rhombohedral Cu₂O in R3̄m, no. 166 | GGA-PBEsol | volume: 20 Å³ per atom [measured: Cu2O (Pn-3m): volume 12.96 Å³/atom (diffraction)]
O3-NaScO2 in R-3m, -1.2% uniaxial strain along [0001] | GGA-PBE | volume: 12 Å³ per atom [measured: unstrained NaScO2 (R-3m): volume 11.77 Å³/atom (diffraction)]
alpha-Mg₃Sb₂, -2.25% biaxial strain parallel to (0001) | GGA-PBEsol | volume: 25 Å³ per atom [measured: unstrained Mg3Sb2 (P-3m1): volume 26.18 Å³/atom (diffraction)]
monoclinic Ga₂NAs in Cm, no. 8, -1% biaxial strain parallel to (001) | MACE-MPA-0 (machine-learned potential) | volume: 17 Å³ per atom
hexagonal Na₂Pt in P6₃/mmc, no. 194 | DFT-LDA | volume: 19 Å³ per atom
monoclinic MoCrSe₆ in Pm, no. 6, at 4.5 GPa | rVV10 | volume: 24 Å³ per atom
SrO in P4/nmm | rev-vdW-DF2 | volume: 17 Å³ per atom [measured: SrO (Fm-3m): volume 17.18 Å³/atom (diffraction)]
LaPrV2O6 in P4/mmm | GGA-PBE | volume: 12 Å³ per atom
monoclinic SbNiS₃ in C2/m, no. 12, at 4.5 GPa | r2SCAN+rVV10 | volume: 18 Å³ per atom
Bi4PO4I in C2/m, -2% biaxial strain in the (010) plane | GGA-PBEsol | volume: 19 Å³ per atom
Bi2RuFeO6 in R3 | PET-OMat-S (machine-learned potential) | volume: 13 Å³ per atom
orthorhombic CaSn in Cmcm, no. 63, uniaxial strain ∥ [001]: -2% | GGA-PBE | volume: 30 Å³ per atom
tetragonal Ca₂MnSn₂O₇ in P4̄2₁m, no. 113 | PBE+U | volume: 17 Å³ per atom
orthorhombic InSb in Cmcm, no. 63 | SevenNet-0 (machine-learned potential) (remark: doubtful) | volume: 30 Å³ per atom [measured: InSb (F-43m): volume 34.12 Å³/atom (diffraction)]
monoclinic In₃P₂As in Cm, no. 8, -2% biaxial strain parallel to (001) | GFN1-xTB (tight binding) | volume: 26 Å³ per atom
orthorhombic Li₈MnAg₄ in Fmm2, no. 42 | GGA-PBE | volume: 17 Å³ per atom
fluorite-type SnO2 in Fm-3m | GGA-PBE | volume: 11 Å³ per atom [measured: SnO2 (P42/mnm): volume 11.92 Å³/atom (diffraction)]
tetragonal perovskite BaPbO₃ | GGA-PBEsol | volume: 16 Å³ per atom [measured: BaPbO3 (C2/m): volume 15.47 Å³/atom (diffraction)]
orthorhombic Cd₃PAs in Cmme, no. 67 | r2SCAN meta-GGA | volume: 25 Å³ per atom
trigonal CdZn₂S₃ in P3m1, no. 156 | DFT-LDA | volume: 20 Å³ per atom
monoclinic TiNb₅W₂C₄ in Pm, no. 6, uniaxial strain ∥ [001]: -0.8% | PET-MAD-S 1.6 (machine-learned potential) | volume: 13 Å³ per atom
Bi2TaS3 in P-3m1, at 1 GPa | DFT-LDA | volume: 21 Å³ per atom
trigonal ordered Mo₀.₅W₀.₅C in P3m1, no. 156 | GGA-PBEsol | volume: 12 Å³ per atom
cubic perovskite TlCaF₃ | r2SCAN meta-GGA | volume: 18 Å³ per atom